Relaxed structures from a DFT study of Ir on Be's site in BeO (P63mc)

They can include metastable forms and reference structures, such as a clean host or a free molecule. Learned potentials proposed many of the starting structures, and made any amorphous part.

A periodic cell (Be51IrO52, charge +1, atomic moments summing to 1.8 μB), relaxed in r2SCAN with forces of up to 0.35 eV/Å left:
104
Lattice="6.7271 6.991 0 -2.6908 9.3213 0 4.0363 2.3303 8.741" pbc="T T T"
Be 1.407 3.982 0.02
Be 5.305 6.114 0.021
Be 0.011 6.204 0.001
Be 2.692 6.232 0.001
Be -1.292 8.442 0.019
Be 1.328 8.537 0.001
Be 3.92 8.55 0.019
Be 0.122 10.859 0.021
Be 2.725 10.883 0.004
Be 5.333 10.989 0.02
Be 1.332 13.171 0.004
Be 4.012 13.231 0.004
O -1.345 8.537 1.65
O 1.353 3.888 1.656
O 4.031 3.874 1.666
O 0.001 6.209 1.652
O 2.696 6.219 1.657
O 5.368 6.208 1.657
O 1.338 8.545 1.652
O 4.027 8.548 1.651
O 0.009 10.871 1.657
O 2.701 10.879 1.658
O 5.382 10.887 1.651
O 4.026 13.213 1.657
O 6.726 8.545 1.766
Be 2.689 3.1 2.189
Be 1.346 5.45 2.19
Be 4.024 5.433 2.188
Be 0.006 7.76 2.193
Be 2.68 7.77 2.192
Be 5.342 7.751 2.216
Be -1.312 10.073 2.215
Be 1.359 10.09 2.19
Be 4.041 10.101 2.192
Be 6.725 10.14 2.217
Be 2.694 12.426 2.184
Be 5.381 12.442 2.191
Be 4.034 14.76 2.19
O 1.344 5.441 3.828
O 0 7.766 3.836
O 2.689 7.77 3.833
O 5.375 7.764 3.843
O 8.076 7.761 3.842
O 1.346 10.094 3.828
O 4.039 10.097 3.831
O 6.725 10.106 3.844
O 5.381 12.43 3.832
O 4.038 14.761 3.828
O 2.698 3.111 3.862
O 4.034 5.424 3.861
O 2.68 12.433 3.862
Be 4.035 3.882 4.279
Be 1.331 3.9 4.365
Be 2.674 6.227 4.36
Be 5.398 6.218 4.365
Be 1.341 8.543 4.369
Be 4.031 8.544 4.374
Be 6.728 8.547 4.373
Be 0.003 10.855 4.364
Be 2.691 10.854 4.359
Be 5.373 10.88 4.373
Be 4.052 13.214 4.359
Be 6.727 13.209 4.368
Be 5.384 15.527 4.374
O 2.674 6.24 5.996
O 5.406 6.23 6
O 4.038 8.536 6.02
O 9.405 8.519 5.998
O 1.335 8.555 6.017
O 6.734 8.553 6.018
O 2.692 10.847 5.996
O 5.369 10.879 6.019
O 8.046 10.888 6
O 4.064 13.207 5.996
O 6.738 13.21 6.017
O 5.378 15.522 6.02
O 4.035 3.885 6.29
Be 4.037 5.588 6.507
Be 9.287 10.025 6.508
Be 1.337 10.098 6.547
Be 2.818 12.353 6.506
Be 8.075 12.438 6.546
Be 4.041 14.75 6.547
Be 8.055 7.738 6.554
Be 2.672 7.799 6.553
Be 5.397 7.789 6.554
Be 4.044 10.074 6.554
Be 6.699 10.104 6.555
Be 5.415 12.429 6.553
Be 6.727 14.759 6.553
O 4.04 5.835 8.134
O 9.07 9.899 8.134
O 3.034 12.229 8.133
O 6.71 5.406 8.21
O 8.029 7.694 8.21
O 2.647 7.84 8.207
O 5.419 7.816 8.205
O 4.058 10.041 8.203
O 6.666 10.106 8.205
O 5.465 12.428 8.208
O 8.106 12.429 8.206
O 6.725 14.759 8.212
O 8.054 17.119 8.208
Ir 4.034 3.876 8.485

A periodic cell (Be51IrO52, charge -1, atomic moments summing to 1.8 μB), relaxed in r2SCAN with forces of up to 0.55 eV/Å left:
104
Lattice="6.7271 6.991 0 -2.6908 9.3213 0 4.0363 2.3303 8.741" pbc="T T T"
Ir 0.016 1.542 0.306
O 4.029 3.865 1.649
O 0.001 6.205 1.648
O 2.693 6.212 1.649
O 1.341 8.536 1.647
O 4.029 13.21 1.65
O 1.346 3.892 1.666
O 5.361 6.201 1.666
O -1.331 8.528 1.664
O 4.022 8.534 1.664
O 0.016 10.854 1.667
O 2.706 10.869 1.651
O 5.384 10.891 1.666
Be 2.683 3.091 2.185
Be 1.349 5.441 2.177
Be 4.026 5.418 2.182
Be 0.005 7.752 2.184
Be 2.681 7.765 2.181
Be 1.361 10.086 2.178
Be 4.05 10.089 2.186
Be 2.69 12.422 2.179
Be 5.377 12.437 2.182
Be 4.033 14.765 2.18
Be 5.322 7.734 2.289
O 6.72 8.542 2.286
Be -1.294 10.056 2.288
Be 6.723 10.158 2.291
O 2.682 3.091 3.836
O 1.347 5.446 3.82
O 4.025 5.415 3.831
O 0.005 7.749 3.838
O 2.677 7.768 3.83
O 1.363 10.082 3.819
O 4.05 10.087 3.836
O 2.692 12.419 3.825
O 5.378 12.437 3.829
O 4.038 14.763 3.824
O 5.301 7.721 3.934
O 8.144 7.711 3.931
O 6.72 10.182 3.936
Be 6.726 8.541 4.328
Be 2.699 10.852 4.347
Be 4.043 13.214 4.347
Be 1.345 3.907 4.388
Be 4.029 3.869 4.363
Be 2.68 6.218 4.351
Be 5.375 6.193 4.386
Be 1.341 8.534 4.369
Be 4.012 8.535 4.407
Be 0.025 10.85 4.386
Be 5.37 10.895 4.407
Be 6.73 13.198 4.369
Be 5.395 15.508 4.404
O 4.04 3.876 6.003
O 2.671 6.228 5.972
O 5.413 6.205 5.996
O 1.339 8.535 6.016
O 4.025 8.537 6.043
O 6.735 8.546 6.019
O 2.689 10.835 5.967
O 5.36 10.881 6.042
O 8.064 10.898 5.998
O 4.063 13.212 5.966
O 6.73 13.2 6.017
O 5.387 15.51 6.039
O 6.743 17.837 5.996
Be 2.664 3.084 6.505
Be 4.038 5.468 6.495
Be 1.348 10.092 6.545
Be 2.728 12.399 6.479
Be 8.081 12.428 6.546
Be 2.683 7.763 6.564
Be 5.394 7.763 6.553
Be 8.074 7.757 6.551
Be 4.027 10.088 6.571
Be 6.725 10.098 6.553
Be 5.384 12.429 6.564
Be 4.037 14.741 6.55
Be 6.729 14.748 6.562
O 4.033 5.731 8.026
O 9.161 9.942 8.035
O 2.957 12.266 8.009
O 6.725 5.412 8.198
O 8.049 7.71 8.207
O 2.658 7.804 8.21
O 5.411 7.79 8.207
O 4.048 10.051 8.213
O 6.688 10.101 8.206
O 5.438 12.428 8.211
O 8.088 12.43 8.196
O 6.73 14.75 8.21
O 8.065 17.09 8.195
Be 5.375 6.221 8.714
Be 4.043 8.528 8.729
Be 6.732 8.548 8.726
Be 9.39 8.534 8.717
Be 2.706 10.867 8.715
Be 5.372 10.866 8.729
Be 8.063 10.857 8.716
Be 4.048 13.174 8.717
Be 6.752 13.197 8.738
Be 9.43 13.222 8.72
Be 5.368 15.509 8.733
Be 8.063 15.55 8.737

A periodic cell (Be51IrO52, charge -3), relaxed in r2SCAN with forces of up to 0.24 eV/Å left:
104
Lattice="6.7271 6.991 0 -2.6908 9.3213 0 4.0363 2.3303 8.741" pbc="T T T"
Be -1.294 8.393 0.022
Be -0.115 10.949 0.001
Be 5.278 10.984 0.027
O 2.697 6.227 1.642
O 5.382 6.231 1.645
O 1.336 8.539 1.649
O 2.699 10.874 1.648
O 1.357 3.903 1.682
O 4.055 3.893 1.656
O 0.002 6.189 1.658
O -1.344 8.506 1.675
O 4.027 8.548 1.652
O 0.029 10.866 1.683
O 5.348 10.895 1.682
O 4.029 13.222 1.656
O 6.695 8.534 2.007
Be 2.673 3.093 2.157
Be 1.355 5.428 2.172
Be 4.042 5.455 2.16
Be 0.001 7.752 2.181
Be 2.689 7.772 2.17
Be 5.375 7.776 2.221
Be -1.365 10.106 2.178
Be 1.344 10.097 2.169
Be 4.035 10.09 2.193
Be 6.723 10.083 2.188
Be 2.698 12.424 2.173
Be 5.377 12.432 2.194
Be 4.024 14.775 2.19
O 2.646 3.082 3.776
O 1.34 5.446 3.822
O 4.025 5.446 3.786
O 0.003 7.755 3.83
O 2.678 7.769 3.824
O 1.35 10.086 3.819
O 4.031 10.086 3.843
O 2.699 12.414 3.793
O 5.373 12.435 3.838
O 4.026 14.759 3.83
O 5.328 7.742 3.893
O 8.094 7.735 3.874
O 6.703 10.138 3.886
Be 3.997 3.866 4.264
Be 6.718 8.541 4.333
Be 1.328 3.89 4.363
Be 2.686 6.207 4.378
Be 5.361 6.201 4.393
Be 1.343 8.542 4.37
Be 4.019 8.53 4.4
Be -0.005 10.862 4.359
Be 2.681 10.872 4.382
Be 5.366 10.879 4.394
Be 4.021 13.207 4.378
Be 6.725 13.201 4.376
Be 5.381 15.531 4.38
O 3.926 3.831 5.777
O 2.649 6.222 5.979
O 5.409 6.207 6
O 1.335 8.541 6.003
O 4.024 8.523 6.031
O 6.729 8.547 6.013
O 9.413 8.516 5.981
O 2.672 10.837 5.983
O 5.349 10.874 6.032
O 8.026 10.897 5.986
O 4.053 13.214 5.986
O 6.716 13.212 6.009
O 5.4 15.533 6.001
Be 2.671 3.109 6.523
Be 1.345 10.114 6.539
Be 8.082 12.434 6.542
Be 4.124 5.318 6.64
Be 2.68 7.743 6.569
Be 5.391 7.741 6.576
Be 8.078 7.766 6.551
Be 4.005 10.088 6.581
Be 6.714 10.101 6.558
Be 5.362 12.433 6.584
Be 2.637 12.546 6.636
Be 4.033 14.743 6.585
Be 6.726 14.761 6.551
O 3.89 6.002 8.149
O 9.135 9.968 8.074
O 3.124 12.008 8.139
O 6.925 5.517 8.172
O 5.463 7.786 8.197
O 8.088 7.752 8.201
O 2.603 7.882 8.212
O 4.096 9.948 8.216
O 6.682 10.114 8.202
O 5.474 12.432 8.198
O 8.063 12.446 8.198
O 6.767 14.77 8.205
O 8.051 17.104 8.197
Ir 4.438 4.101 8.45
Be 5.408 6.062 8.734
Be 4.08 8.454 8.719
Be 6.743 8.553 8.71
Be 9.409 8.6 8.708
Be 5.358 10.88 8.713
Be 8.065 10.87 8.708
Be 6.73 13.205 8.723
Be 5.447 15.569 8.735
Be 8.047 15.59 8.735

A periodic cell (Be51IrO52, charge -2, atomic moments summing to 0.9 μB), relaxed in r2SCAN with forces of up to 0.16 eV/Å left:
104
Lattice="6.7271 6.991 0 -2.6908 9.3213 0 4.0363 2.3303 8.741" pbc="T T T"
Be 1.337 3.798 0.027
Be 0.02 6.167 0
Be 2.702 10.859 0.009
Be 5.38 10.883 0
Be -0.137 10.89 0.07
Ir 0.318 1.387 0.247
O 1.359 3.902 1.708
O 4.048 3.89 1.66
O 0.01 6.202 1.662
O 2.696 6.215 1.66
O 5.366 6.222 1.668
O -1.321 8.507 1.659
O 1.342 8.534 1.661
O 3.996 8.539 1.657
O 2.736 10.876 1.667
O 5.38 10.913 1.661
O 4.03 13.221 1.653
O 0.142 10.9 1.759
Be -1.32 10.174 2.123
Be 2.711 3.109 2.216
Be 1.357 5.441 2.193
Be 4.039 5.434 2.186
Be 0.004 7.762 2.187
Be 2.676 7.765 2.182
O 6.539 8.66 2.171
Be 1.397 10.086 2.202
Be 4.068 10.088 2.182
Be 2.697 12.428 2.182
Be 5.379 12.446 2.179
Be 4.038 14.788 2.174
Be 5.299 7.768 2.273
Be 6.704 10.176 2.286
O 4.027 5.423 3.841
O 1.347 5.46 3.842
O 0 7.76 3.843
O 2.681 7.765 3.841
O 1.367 10.069 3.84
O 4.062 10.082 3.834
O 2.694 12.422 3.83
O 5.38 12.442 3.828
O 4.033 14.775 3.82
O 2.688 3.114 3.863
O 5.306 7.721 3.939
O 8.099 7.757 3.869
O 6.724 10.19 3.947
Be 6.718 8.553 4.321
Be 2.701 10.839 4.335
Be 4.051 13.228 4.339
Be 1.345 3.914 4.405
Be 4.027 3.877 4.38
Be 2.686 6.218 4.374
Be 5.372 6.197 4.399
Be 1.341 8.531 4.378
Be 4.02 8.532 4.413
Be 0.005 10.858 4.364
Be 5.373 10.899 4.414
Be 6.724 13.208 4.383
Be 5.385 15.549 4.369
O 2.682 10.8 5.928
O 4.071 13.231 5.941
O 4.034 3.872 6.008
O 2.676 6.218 5.999
O 5.399 6.194 6.02
O 1.336 8.521 6.02
O 4.026 8.526 6.048
O 6.726 8.545 6.025
O 9.423 8.515 5.99
O 5.348 10.885 6.048
O 8.053 10.903 6.013
O 6.723 13.202 6.027
O 5.388 15.528 6.019
Be 2.737 12.379 6.413
Be 1.338 10.086 6.531
Be 2.651 3.081 6.558
Be 4.035 5.444 6.563
Be 5.393 7.748 6.579
Be 2.683 7.755 6.577
Be 8.07 7.764 6.561
Be 4.022 10.08 6.577
Be 6.714 10.098 6.569
Be 5.364 12.435 6.603
Be 8.073 12.427 6.568
Be 4.045 14.745 6.556
Be 6.72 14.749 6.563
O 3.073 12.143 7.866
O 4.004 5.689 8.109
O 9.09 9.934 8.065
O 6.758 5.43 8.188
O 8.048 7.703 8.21
O 2.656 7.794 8.215
O 5.41 7.758 8.222
O 4.059 10.003 8.217
O 6.656 10.09 8.211
O 5.451 12.423 8.232
O 8.082 12.426 8.21
O 6.732 14.748 8.213
O 8.058 17.067 8.177
Be 6.725 8.534 8.729
Be 9.394 8.562 8.72
Be 2.716 10.827 8.688
Be 8.042 10.848 8.722
Be 5.361 10.875 8.735
Be 5.375 15.511 8.738
Be 8.061 15.544 8.736

A periodic cell (Be51IrO52, atomic moments summing to 0.9 μB), relaxed in r2SCAN with forces of up to 0.19 eV/Å left:
104
Lattice="6.7271 6.991 0 -2.6908 9.3213 0 4.0363 2.3303 8.741" pbc="T T T"
Be 1.448 3.988 0.029
Be 5.32 6.065 0.031
Be 0.026 6.208 0.002
Be 2.722 6.234 0.006
Be -1.321 8.489 0.004
Be 1.323 8.539 0.002
Be 3.962 8.506 0.012
Be 0.054 10.845 0.009
Be 2.726 10.863 0.01
Be 5.391 10.971 0.015
Be 1.34 13.136 0.013
Be 4.025 13.212 0.009
O 1.37 3.893 1.675
O 4.037 3.858 1.678
O 0.007 6.206 1.659
O 2.708 6.214 1.67
O 5.369 6.184 1.675
O -1.352 8.532 1.653
O 1.337 8.539 1.658
O 4.024 8.537 1.655
O 6.693 8.56 1.749
O 0.001 10.866 1.663
O 2.703 10.869 1.666
O 5.387 10.89 1.657
O 4.029 13.199 1.668
Be 2.693 3.091 2.204
Be 1.354 5.444 2.198
Be 4.031 5.416 2.208
Be -0.002 7.761 2.189
Be 2.684 7.765 2.195
Be 5.357 7.75 2.202
Be -1.349 10.085 2.178
Be 1.35 10.086 2.186
Be 4.047 10.091 2.188
Be 6.73 10.121 2.203
Be 2.692 12.417 2.204
Be 5.385 12.434 2.195
Be 4.036 14.751 2.193
O 1.348 5.438 3.842
O 0.001 7.759 3.837
O 2.692 7.765 3.84
O 5.374 7.759 3.846
O 8.069 7.754 3.831
O 1.348 10.085 3.829
O 4.041 10.091 3.837
O 6.727 10.105 3.849
O 5.382 12.425 3.841
O 4.041 14.75 3.833
O 2.697 3.1 3.873
O 4.035 5.416 3.876
O 2.676 12.427 3.876
Be 1.335 3.888 4.375
Be 4.026 3.877 4.377
Be 2.683 6.22 4.374
Be 5.401 6.214 4.367
Be 1.343 8.536 4.371
Be 4.038 8.538 4.38
Be 6.73 8.542 4.369
Be -0.002 10.843 4.359
Be 2.689 10.852 4.37
Be 5.376 10.874 4.379
Be 4.045 13.204 4.373
Be 6.728 13.201 4.377
Be 5.384 15.523 4.37
O 2.684 6.237 6.01
O 5.427 6.235 5.993
O 1.341 8.537 6.017
O 4.045 8.533 6.028
O 6.745 8.549 6.019
O 2.686 10.842 6.003
O 5.368 10.873 6.025
O 8.048 10.876 6.012
O 4.056 13.201 6.005
O 6.739 13.197 6.023
O 5.388 15.507 6.015
O 6.718 17.809 5.987
O 4.009 3.892 6.225
Be 4.065 5.606 6.542
Be 9.278 9.982 6.539
Be 8.061 7.718 6.567
Be 2.681 7.791 6.566
Be 5.413 7.791 6.571
Be 1.339 10.081 6.556
Be 4.038 10.078 6.571
Be 6.702 10.099 6.566
Be 2.787 12.361 6.562
Be 5.403 12.424 6.569
Be 8.085 12.426 6.559
Be 4.048 14.742 6.558
Be 6.733 14.744 6.56
O 4.139 5.928 8.134
O 9.032 9.754 8.13
O 2.993 12.238 8.136
O 6.733 5.401 8.209
O 8.026 7.635 8.217
O 2.656 7.836 8.212
O 5.456 7.853 8.216
O 4.051 10.045 8.211
O 6.665 10.113 8.21
O 5.456 12.426 8.216
O 8.115 12.421 8.207
O 6.739 14.736 8.216
O 8.057 17.075 8.208
Ir 3.872 3.976 8.442

A periodic cell (Be51IrO52, atomic moments summing to 2.7 μB), relaxed in r2SCAN:
104
Lattice="6.7271 6.991 0 -2.6908 9.3213 0 4.0363 2.3303 8.741" pbc="T T T"
Ir 0.005 1.547 0.014
Be 2.726 10.873 0.005
Be 1.331 13.167 0.004
Be 4.016 13.226 0.004
O 1.343 3.877 1.658
O 4.03 3.866 1.659
O 0.001 6.205 1.652
O 2.696 6.211 1.656
O 5.37 6.211 1.659
O -1.343 8.541 1.653
O 1.342 8.538 1.651
O 4.038 8.536 1.654
O 0.001 10.858 1.658
O 2.704 10.87 1.657
O 5.39 10.876 1.655
O 4.029 13.208 1.656
O 6.727 8.539 2.041
Be 2.687 3.093 2.195
Be 1.347 5.438 2.185
Be 4.028 5.421 2.194
Be 0.004 7.757 2.189
Be 2.685 7.763 2.187
Be 1.356 10.086 2.185
Be 4.048 10.09 2.19
Be 2.69 12.422 2.192
Be 5.381 12.432 2.188
Be 4.034 14.761 2.186
Be 5.346 7.744 2.275
Be -1.313 10.068 2.274
Be 6.726 10.132 2.275
O 2.688 3.096 3.849
O 1.345 5.438 3.825
O 4.033 5.42 3.846
O 0.002 7.755 3.836
O 2.686 7.768 3.831
O 1.353 10.086 3.825
O 4.046 10.087 3.835
O 2.689 12.422 3.844
O 5.382 12.427 3.831
O 4.04 14.759 3.827
O 5.346 7.745 3.901
O 8.103 7.736 3.9
O 6.723 10.132 3.901
Be 1.342 3.897 4.38
Be 4.033 3.872 4.378
Be 2.681 6.218 4.355
Be 5.386 6.201 4.38
Be 1.342 8.537 4.37
Be 4.023 8.537 4.395
Be 6.728 8.54 4.381
Be 0.013 10.853 4.38
Be 2.695 10.853 4.353
Be 5.373 10.882 4.394
Be 4.046 13.208 4.353
Be 6.729 13.199 4.37
Be 5.389 15.514 4.394
O 2.673 6.23 5.986
O 5.41 6.213 6.003
O 1.337 8.541 6.018
O 4.032 8.534 6.035
O 6.735 8.546 6.031
O 9.421 8.514 6.003
O 2.691 10.838 5.984
O 5.366 10.876 6.034
O 8.056 10.89 6.003
O 4.063 13.206 5.984
O 6.734 13.201 6.018
O 5.383 15.512 6.033
O 4.038 3.877 6.066
Be 2.625 3.063 6.506
Be 4.037 5.509 6.5
Be 1.343 10.092 6.547
Be 2.761 12.38 6.492
Be 8.08 12.43 6.546
Be 8.067 7.743 6.557
Be 2.678 7.777 6.558
Be 5.393 7.77 6.558
Be 4.035 10.079 6.564
Be 6.714 10.099 6.558
Be 5.399 12.426 6.558
Be 4.039 14.741 6.551
Be 6.729 14.749 6.559
O 4.036 5.801 8.08
O 9.097 9.906 8.085
O 3.014 12.234 8.074
O 6.716 5.403 8.207
O 8.036 7.692 8.211
O 2.649 7.827 8.21
O 5.417 7.804 8.21
O 4.057 10.038 8.21
O 6.67 10.099 8.209
O 5.461 12.425 8.211
O 8.1 12.426 8.204
O 6.729 14.751 8.213
O 8.059 17.104 8.205
Be 5.412 6.278 8.737
Be 4.046 8.527 8.739
Be 9.353 8.475 8.739
Be 6.73 8.551 8.739
Be 2.738 10.806 8.735
Be 5.368 10.864 8.738
Be 7.994 10.86 8.736
Be 4.121 13.172 8.739
Be 9.396 13.285 8.738

A periodic cell (Be51IrO52, charge +2, atomic moments summing to 0.9 μB), relaxed in r2SCAN with forces of up to 0.33 eV/Å left:
104
Lattice="6.7271 6.991 0 -2.6908 9.3213 0 4.0363 2.3303 8.741" pbc="T T T"
Be 1.461 4.006 0.045
Be 5.316 6.053 0.048
Be 0.015 6.228 0.006
Be 2.695 6.23 0.007
Be -1.328 8.442 0.042
Be 1.322 8.542 0.01
Be 3.894 8.532 0.046
Be 0.114 10.896 0.043
Be 2.719 10.872 0.01
Be 5.346 11.007 0.044
Be 1.35 13.162 0.007
Be 4.027 13.213 0.006
O 2.706 10.869 1.649
O 1.36 3.894 1.664
O 4.037 3.871 1.675
O 0.004 6.218 1.651
O 2.697 6.219 1.658
O 5.372 6.2 1.664
O -1.351 8.541 1.653
O 1.34 8.545 1.653
O 4.03 8.541 1.653
O 6.707 8.552 1.732
O 0.003 10.873 1.659
O 5.389 10.887 1.652
O 4.036 13.207 1.655
Be 2.683 3.096 2.186
Be 4.023 5.44 2.183
Be 1.347 5.458 2.198
Be 5.338 7.744 2.228
Be 0.006 7.763 2.2
Be 2.675 7.768 2.201
Be -1.319 10.073 2.213
Be 1.359 10.086 2.193
Be 4.043 10.098 2.2
Be 6.729 10.148 2.224
Be 2.71 12.416 2.171
Be 5.389 12.448 2.2
Be 4.037 14.752 2.201
O 1.345 5.443 3.835
O 0.002 7.765 3.838
O 2.691 7.77 3.836
O 5.377 7.766 3.841
O 8.07 7.761 3.832
O 1.35 10.092 3.827
O 4.039 10.098 3.834
O 6.726 10.105 3.84
O 5.385 12.431 3.837
O 4.041 14.756 3.832
O 2.693 3.105 3.856
O 4.035 5.429 3.857
O 2.686 12.429 3.854
Be 4.034 3.881 4.132
Be 1.327 3.901 4.36
Be 2.673 6.23 4.359
Be 5.407 6.221 4.357
Be 1.343 8.541 4.37
Be 4.032 8.547 4.375
Be 6.729 8.547 4.373
Be 0.003 10.843 4.352
Be 2.689 10.852 4.358
Be 5.374 10.881 4.373
Be 4.055 13.213 4.359
Be 6.728 13.21 4.374
Be 5.387 15.525 4.372
O 2.686 6.236 6.003
O 5.415 6.234 5.991
O 1.342 8.549 6.02
O 4.04 8.545 6.023
O 9.408 8.505 5.987
O 6.737 8.552 6.019
O 2.683 10.866 6.006
O 5.369 10.879 6.02
O 8.048 10.881 6
O 4.047 13.207 6.006
O 6.742 13.2 6.03
O 5.384 15.518 6.02
O 4.001 3.896 6.349
Be 4.056 5.587 6.464
Be 8.056 7.73 6.548
Be 2.682 7.798 6.544
Be 5.399 7.796 6.548
Be 9.284 10.005 6.457
Be 1.337 10.087 6.542
Be 4.038 10.089 6.546
Be 6.696 10.101 6.544
Be 2.776 12.38 6.473
Be 5.406 12.427 6.548
Be 8.085 12.429 6.537
Be 4.05 14.756 6.545
Be 6.734 14.752 6.552
O 4.119 5.798 8.144
O 9.109 9.846 8.137
O 6.726 5.418 8.215
O 8.033 7.687 8.213
O 2.675 7.822 8.204
O 5.414 7.826 8.206
O 4.031 10.093 8.203
O 6.674 10.105 8.202
O 2.883 12.335 8.172
O 5.426 12.428 8.21
O 8.158 12.39 8.214
O 6.742 14.741 8.215
O 8.057 17.102 8.211
Ir 3.926 3.934 8.473

A periodic cell (Be51IrO52, charge -5), relaxed in r2SCAN with forces of up to 0.40 eV/Å left:
104
Lattice="6.7271 6.991 0 -2.6908 9.3213 0 4.0363 2.3303 8.741" pbc="T T T"
Ir 0.04 1.575 0.032
Be 2.719 10.86 0.002
Be 1.336 13.177 0.004
Be 4.045 13.229 0
Be 5.484 10.409 0.106
Be -0.424 11.027 0.095
O 1.374 3.93 1.688
O 4.036 3.872 1.669
O 0.001 6.211 1.668
O 2.701 6.229 1.666
O 5.367 6.193 1.655
Be 5.588 7.897 1.727
O -1.324 8.505 1.663
O 1.338 8.547 1.667
O 4.003 8.551 1.653
O 0.029 10.884 1.69
O 2.709 10.876 1.671
O 5.364 10.898 1.692
O 4.028 13.218 1.666
Be 1.143 0.866 1.772
Be 6.754 9.885 1.77
Be 2.661 3.097 2.209
Be 1.339 5.437 2.179
Be 4.044 5.457 2.18
Be -0.005 7.774 2.188
Be 2.707 7.779 2.185
Be 1.328 10.099 2.164
Be 4.071 10.08 2.209
Be 2.696 12.427 2.173
Be 5.393 12.411 2.17
Be 4.038 14.796 2.181
O 6.726 8.547 2.584
O 2.679 3.1 3.847
O 4.024 5.428 3.824
O 1.343 5.461 3.823
O 0.008 7.75 3.847
O 2.671 7.788 3.832
O 1.365 10.088 3.817
O 4.044 10.092 3.85
O 2.698 12.423 3.819
O 5.377 12.448 3.833
O 4.044 14.772 3.818
O 5.28 7.727 4.106
O 8.158 7.702 4.109
Be 6.719 8.548 4.127
O 6.712 10.207 4.126
Be 4.021 3.88 4.336
Be 2.673 6.239 4.334
Be 2.699 10.842 4.342
Be 4.058 13.233 4.338
Be 1.308 3.901 4.398
Be 5.393 6.247 4.386
Be 1.337 8.543 4.371
Be 4.045 8.527 4.436
Be -0.009 10.837 4.391
Be 5.393 10.881 4.428
Be 6.726 13.2 4.372
Be 5.398 15.549 4.417
O 4.048 3.889 5.942
O 2.647 6.252 5.926
O 2.681 10.827 5.945
O 4.077 13.227 5.94
O 5.449 6.18 5.998
O 1.326 8.541 6.01
O 8.09 10.934 6.021
O 6.73 13.205 6.015
O 6.776 17.858 6.015
O 4.011 8.56 6.087
O 5.327 10.897 6.084
O 5.401 15.487 6.075
O 6.746 8.554 6.17
Be 2.753 12.398 6.448
Be 2.658 3.091 6.514
Be 4.043 5.517 6.458
Be 1.346 10.096 6.543
Be 8.089 12.447 6.55
Be 2.698 7.773 6.632
Be 5.414 7.772 6.584
Be 8.069 7.772 6.557
Be 4.022 10.097 6.625
Be 6.722 10.092 6.561
Be 5.373 12.427 6.631
Be 4.051 14.74 6.561
Be 6.732 14.746 6.577
O 3.984 5.996 7.882
O 3.107 12.179 7.905
O 9.042 9.88 7.997
O 6.75 5.451 8.183
O 8.067 7.687 8.238
O 5.423 7.812 8.249
O 2.639 7.94 8.198
O 4.06 10.052 8.249
O 6.669 10.111 8.24
O 5.527 12.408 8.206
O 8.079 12.428 8.18
O 6.74 14.752 8.222
O 8.051 17.095 8.173
Be 5.307 6.105 8.73
Be 4.029 8.522 8.722
Be 6.731 8.547 8.715
Be 9.433 8.564 8.727
Be 2.653 10.926 8.726
Be 5.368 10.904 8.726
Be 8.061 10.863 8.712

A periodic cell (Be51IrO52, charge -4, atomic moments summing to 0.8 μB), relaxed in r2SCAN with forces of up to 0.27 eV/Å left:
104
Lattice="6.7271 6.991 0 -2.6908 9.3213 0 4.0363 2.3303 8.741" pbc="T T T"
Ir 0.034 1.674 0.025
Be 1.328 3.822 0.004
Be 1.342 13.17 0.004
Be 4.045 13.21 0.001
Be 5.426 10.553 0.095
Be -0.378 11.007 0.085
O 5.375 6.22 1.629
O -1.336 8.537 1.636
O 1.382 3.944 1.689
O 4.042 3.884 1.666
O -0.001 6.22 1.669
O 2.7 6.236 1.661
O 1.334 8.55 1.664
O 3.991 8.565 1.654
O 0.037 10.894 1.694
O 2.706 10.882 1.665
O 5.351 10.92 1.701
O 4.028 13.232 1.661
Be 5.488 7.893 1.804
Be 6.74 9.949 1.809
Be -1.442 10.187 1.922
Be 2.674 3.116 2.211
Be 1.342 5.449 2.192
Be 4.043 5.465 2.176
Be -0.007 7.781 2.185
Be 2.694 7.782 2.189
Be 1.344 10.102 2.172
Be 4.056 10.097 2.217
Be 2.698 12.433 2.176
Be 5.386 12.434 2.188
Be 4.034 14.803 2.178
O 6.707 8.544 2.521
O 2.687 3.105 3.842
O 4.027 5.427 3.816
O 1.348 5.465 3.832
O 0.006 7.75 3.837
O 2.666 7.781 3.835
O 1.369 10.088 3.821
O 2.7 12.426 3.816
O 5.375 12.453 3.84
O 4.04 14.773 3.816
O 4.043 10.094 3.854
O 8.169 7.703 4.025
O 5.275 7.724 4.07
Be 6.711 8.551 4.105
O 6.719 10.204 4.085
Be 4.028 3.878 4.34
Be 2.683 6.233 4.346
Be 2.701 10.851 4.346
Be 4.048 13.228 4.35
Be 1.319 3.898 4.397
Be 5.383 6.237 4.384
Be 1.336 8.543 4.369
Be 4.035 8.527 4.427
Be 0 10.847 4.383
Be 5.394 10.883 4.42
Be 6.725 13.2 4.373
Be 5.397 15.544 4.399
O 4.048 3.874 5.944
O 2.664 6.239 5.953
O 5.435 6.181 6.003
O 1.33 8.534 6.012
O 2.682 10.822 5.954
O 8.091 10.921 6.027
O 4.065 13.218 5.964
O 6.728 13.205 6.014
O 6.765 17.845 6.009
O 4.011 8.548 6.08
O 6.745 8.546 6.132
O 5.335 10.892 6.077
O 5.398 15.495 6.051
Be 2.667 3.084 6.524
Be 4.047 5.481 6.472
Be 8.064 7.765 6.544
Be 1.346 10.089 6.541
Be 6.725 10.089 6.55
Be 2.738 12.388 6.474
Be 8.084 12.441 6.548
Be 2.689 7.766 6.617
Be 5.414 7.768 6.563
Be 4.028 10.087 6.6
Be 5.373 12.427 6.622
Be 4.05 14.741 6.555
Be 6.729 14.744 6.573
O 4.021 5.921 7.946
O 9.069 9.864 8.029
O 3.059 12.151 7.958
O 6.759 5.45 8.18
O 8.06 7.681 8.224
O 5.425 7.801 8.237
O 2.646 7.87 8.212
O 4.068 10.023 8.236
O 6.675 10.111 8.226
O 5.488 12.414 8.211
O 8.06 12.435 8.178
O 6.738 14.752 8.22
O 8.063 17.083 8.182
Be 4.037 8.499 8.732
Be 9.391 8.506 8.704
Be 6.732 8.554 8.717
Be 2.719 10.835 8.705
Be 5.373 10.9 8.727
Be 8.07 10.871 8.709
Be 6.734 13.192 8.74
